Computed values

At the r2SCAN+rVV10 level, bismuth monotelluride (BiTe) (Fm3̄m) shows a bandwidth of hyperbolic dispersion of 0.00 eV, a C* value in CIELAB colour space of 7, a color coordinate L* of 90, a CIELAB red–green component of 7, a CIELAB yellow-blue coordinate b* of 1 and a minimum plasma frequency over polarization directions of 10.21 eV. At the r2SCAN+rVV10 level, the (010) surface plane of Cs₆Ta₅ReOCl₄F₃₀ (P1) (alternative termination) shows a specific surface energy of 0.1 J/m^2. At the PBEsol level, SrSc₃Te₆ (C2/m) shows a bulk modulus B0 of 27 GPa. According to r2SCAN, CaInGaO4 (Pnma) has a net spin moment of 0.0 μ_B/atom. According to r2SCAN+U, AlCr₃RhO₁₂ (R3̄) has a formation energy from the elements of -1.8 eV/atom. According to r2SCAN, NbMo₂Al (P4₂/mmc) has a bandwidth of hyperbolic dispersion of 0.00 eV, a C* value in CIELAB colour space of 2, a color coordinate L* of 80, a CIELAB red–green component of 2, a CIELAB yellow-blue coordinate b* of -1 and a minimum plasma frequency over polarization directions of 2.74 eV. According to r2SCAN, from the Fermi surface, CsCaLaNi₆P₆ (P4/nmm) has an average plasma frequency of 3.69 eV. According to r2SCAN+rVV10, an upper bound, Ge7P16Se7 (Pm) has an energy gain from the polar distortion of 21.8 meV/atom. According to r2SCAN, IrPtP₄ (P2₁/c) (temperature: 300) has a LTC in the direction of easiest heat flow at 300 K from the phonon Boltzmann equation at the r2SCAN level of 49.70 W/m·K, an average LTC at 300 K excluding isotope scattering, from r2SCAN Boltzmann transport calculations of 44.13 W/m·K, a Γ_4ph/Γ_total of heat-carrying phonons at 300 K (r2SCAN, BTE) of 1.8 %, a phonon mean-free-path at a normalised accumulated thermal conductivity of 0.5 at 300 K (Peierls–Boltzmann equation, r²SCAN) of 257.3 nm, a r2SCAN-BTE κl ∥ a at 300 K of 37.42 W/m·K and a component of the lattice thermal conductivity tensor along b at 300 K (DFT-r2SCAN, BTE) of 49.70 W/m·K. According to r2SCAN+rVV10, the (123̄1) surface plane of Sn₂Sb (P3̄m1) has a work function φ of 4.3 eV. According to r2SCAN, CsFe₄Se₄ (Amm2) has a net spin moment of 0.0 μ_B/atom. At the r2SCAN level, Mn₂Fe₂Al₂Si₅ (P4̄c2) shows a cell volume per atom of 12 Å³ per atom. According to r2SCAN, MgZn₃O₄ (Pm3̄m) has a bulk modulus B0 of 186 GPa. At the rev-vdW-DF2 level, KSnS₂ (P6₃/mmc) shows a formation energy from the elements of -0.8 eV/atom. According to Boltzmann equation in r2SCAN, with Tl's mass set to 115, TlIn3S3 (Pnnm) (temperature: 300, mass of: Tl, mass: 115.0) has an average lattice thermal conductivity at 300 K (BTE, r2SCAN) with the atomic mass of one element changed of 1.22 W/m·K, a largest principal value of the r2SCAN BTE lattice thermal conductivity tensor at 300 K with the mass of one element artificially altered of 2.05 W/m·K, a lattice thermal conductivity along the least conductive direction at 300 K (BTE, r2SCAN, one element's atomic mass modified) of 0.58 W/m·K, a ratio of κph along the most conductive direction to that along the least conductive at 300 K with one element assigned a different mass (Boltzmann transport, r²SCAN meta-GGA) of 3.54, an isotopically pure average lattice thermal conductivity at 300 K (r2SCAN, BTE, one element's mass changed) of 1.22 W/m·K and an average phonon linewidth-to-frequency ratio at 300 K from the r2SCAN Boltzmann transport equation with the mass of one element modified of 2.71 %. At the derived from AMSET without the carriers' screening of phonons (r2SCAN's bands fitted to HSE06's, with spin-orbit coupling), and from the phonons' Boltzmann equation (r2SCAN+rVV10) level, CaPb₄Se₅ (I4/mmm) (temperature: 600, bands: hse06, carriers: holes, doping: 19) shows a dimensionless figure of merit at 600 K, optimized over hole concentration, with the phonon thermal conductivity scaled from 300 K of 0.61. According to r2SCANh, of the electrons alone, at long wavelengths, CsCdP₇ (R3) has a n_max − n_min of 0.411 and a refractive index of 2.174. At the r2SCAN+rVV10 level, Ge5Te6Cl8 (P-3) shows a shear modulus of elasticity of 4 GPa and a tensile modulus of 10 GPa. According to isotropic Eliashberg theory in PBEsol, with spin-orbit coupling, Pd₃Bi₅Te (P3m1) has a Tc obtained from the isotropic Eliashberg equations with spin–orbit coupling (SOC) of 0.3 K. According to HSE06, sodium hexafluorochromate(III) (Na₃CrF₆) (R3̄) (remark: the magnetic order is undecided) has a maximum local magnetic moment of 2.44 μ_B, a magnetic polarization J of 0.26 T and an energy of the lowest non-ferromagnetic order relative to the ferromagnetic state of 0.0 meV per magnetic atom. According to r2SCAN, SrCo₂Al₉ (P6/mmm) has a r2SCAN resistivity of a square wire of width 8 nm at 300 K of 24.0 uOhm cm. In the lab, LiTaO3 (R3c) shows a volume of 10.57 Å³/atom (293 K, diffraction). According to r2SCAN, lithium tantalate (LiTaO₃) (C2/m) has a cell volume per atom of 12 Å³ per atom. At the r2SCAN+rVV10 level, RaGeAs₂ (P2₁/c) shows a r2SCAN-BTE κl ∥ a at 300 K of 1.33 W/m·K, a component of the lattice thermal conductivity tensor along b at 300 K (DFT-r2SCAN, BTE) of 1.65 W/m·K, a lattice thermal conductivity along the c axis at 300 K (BTE, r2SCAN) of 1.72 W/m·K, a phonon mean-free-path at a normalised accumulated thermal conductivity of 0.5 at 300 K (Peierls–Boltzmann equation, r²SCAN) of 33.7 nm, an average LTC at 300 K excluding isotope scattering, from r2SCAN Boltzmann transport calculations of 1.52 W/m·K and a Γ_4ph/Γ_total of heat-carrying phonons at 300 K (r2SCAN, BTE) of 6.1 %. At the r2SCAN level, Hf6Fe15Ga8 (Fm-3m) shows a calculated density of 9.99 g cm⁻³, a cohesion energy of 4.74 eV/atom and a DOS(EF) of 0.576 per eV per atom. According to r2SCAN, the (112̄6) surface plane of V₃ON (R3̄) has a work function φ of 3.7 eV. According to r2SCAN, from the Fermi surface, Pt₃In₂S₂ (R3̄m) has an average plasma frequency of 1.74 eV. According to r2SCAN, the (112̄0) surface plane of rubidium dimolybdate (Rb₂Mo₂O₇) (P3̄m1) (remark: perhaps lowered by a distortion) has a specific surface energy of 0.2 J/m^2. According to HSE06, Ti₃SnO₈ (Immm) has a computed Eg (direct) of 3.44 eV, a calculated density of 5.03 g cm⁻³ and a ΔE vs. competing phases of 50 meV/atom. According to r2SCAN+rVV10, Pb2GeS4 (P21) has a formation energy from the elements of -0.6 eV/atom. According to r2SCAN+rVV10, Sc₂SnSe₆ (P3̄1m) has a calculated density of 5.07 g cm⁻³, a ΔE vs. competing phases of 207 meV/atom, a cohesion energy of 4.16 eV/atom and a DOS(EF) of 0.85 per eV per atom. According to r2SCAN, BeCN₂ (Cmc2₁) has a formation energy from the elements of -0.6 eV/atom. At the r2SCAN level, Ga3AlO6 (R-3) shows a r2SCAN-BTE κl ∥ a at 300 K of 11.45 W/m·K, a component of the lattice thermal conductivity tensor along b at 300 K (DFT-r2SCAN, BTE) of 11.45 W/m·K, a lattice thermal conductivity along the c axis at 300 K (BTE, r2SCAN) of 14.73 W/m·K, a phonon mean-free-path at a normalised accumulated thermal conductivity of 0.5 at 300 K (Peierls–Boltzmann equation, r²SCAN) of 83.6 nm, an average LTC at 300 K excluding isotope scattering, from r2SCAN Boltzmann transport calculations of 12.62 W/m·K and a Γ_4ph/Γ_total of heat-carrying phonons at 300 K (r2SCAN, BTE) of 4.3 %.